Calculated properties

At the DFT (PBEsol) level, trigonal Ti₃Mo₂Cu₅ (P3m1, No. 156) shows an electronic density of states near the Fermi level (within about 0.2 eV) of 0.954 states/eV per atom.
At the DFT (PBEsol) level, orthorhombic Ba₂ZrGeO₆ (Amm2, No. 38) (using the Pb₂ZrGeO₆ cell parameters) shows a polycrystalline transverse sound velocity of 3.419 km/s and an elastic Debye temperature θ_D of 475.1 K.
At the DFT (PBE) level, CsCl-type NiMn ((001) biaxial strain, ε = -1%) (remark: doubtful) shows a strain energy per atom of 0.726 meV atom⁻¹.
According to HSEsol, tetragonal Zn₃As₂ (P4₂/nmc, No. 137) (using the Zn₃P₂ cell parameters) (remark: doubtful: a control may not isolate what it is meant to, or may not be quite as described) has a calculated min. direct gap of 0.683 eV. In experiments on unstrained Zn3As2 (I41/acd), the band gap is 1.0 eV.
According to DFT (LDA), trigonal Mo₂Re₂SSe₇ (P3m1, No. 156) (at 2 GPa) has an electronic density of states near the Fermi level (within about 0.4 eV) of 0.572 states/eV per atom.
At the rev-vdW-DF2 level, tetragonal ordered Ge₀.₅Si₂.₅N₄ (I4̄, No. 82) (remark: doubtful: it includes the strain energy of another functional's geometry) shows a ΔE_f of -0.97 eV per atom.
At the MACE-MPA-0 (machine-learned potential) level, rhombohedral ordered Sc₀.₈In₀.₂N (R3̄m, No. 166) ((0001) biaxial strain, ε = -1%) shows a V/N of 11.6 A^3/atom.
According to DFT (PBE), OsFeSb3As (Pm) (+3% uniaxial strain along [010]) has a V/N of 20.7 A^3/atom.
At the DFT (PBEsol) level, β-Sn (I41/amd) shows an electronic density of states near the Fermi level (within about 0.2 eV) of 0.471 states/eV per atom, a mean magnitude of the group velocity on the Fermi surface of 12.84 10⁵ m/s, an elastic stiffness c11 of 63.73 GPa, an elastic stiffness c12 of 73.65 GPa, an elastic stiffness c13 of 33.58 GPa and an elastic stiffness c33 of 96.40 GPa. When it is measured, the C11 is 73.5 GPa (tetragonal, single crystal, 293 K), the C12 is 58.08 GPa (white, single crystal, 198 K), the C13 is 36.42 GPa (β, single crystal, 77 K) and the C33 is 88.4 GPa (β-Sn (white), 300 K).
According to DFT (LDA), tetragonal LiBiZr₂O₆ (P4/mmm, No. 123) (using the LiBiGe₂O₆ cell parameters) has a calculated bandgap energy of 2.27 eV.
According to MACE-MPA-0 (machine-learned potential), trigonal PbHgS₂ (P3m1, No. 156) has a ΔE_f of -0.23 eV per atom.
According to MACE-MPA-0 (machine-learned potential), α-LiH₂N (I4̄, No. 82) has a V/N of 8.4 A^3/atom. As measured, LiH2N (I-4) has a volume of 8.13 Å³/atom (diffraction).
At the PET-MAD-S 1.6 (machine-learned potential) level, PtAs2 (P-3m1) (remark: doubtful: it includes the strain energy of another functional's geometry) shows a ΔE_f of -0.20 eV per atom. Experiment gives PtAs2 (Pa-3) a formation enthalpy of -176 kJ/mol (give or take 0.051, at 298 K, from decomposition pressures by torsion effusion).
At the vdW-DF-cx level, monoclinic ZrTiV₄Si₁₂ (P2, No. 3) shows an electronic density of states near the Fermi level (within about 0.4 eV) of 0.361 states/eV per atom.
At the PET-OMat-S (machine-learned potential) level, MoTi2Al (Fm-3m) shows a V/N of 16.0 A^3/atom.
At the HSEsol level, tetragonal CoF₂ (P4₂/mnm, No. 136) (remark: doubtful: the step to a band edge, which was taken from another method's bands, may not hold here) shows a calculated min. direct gap of 4.814 eV.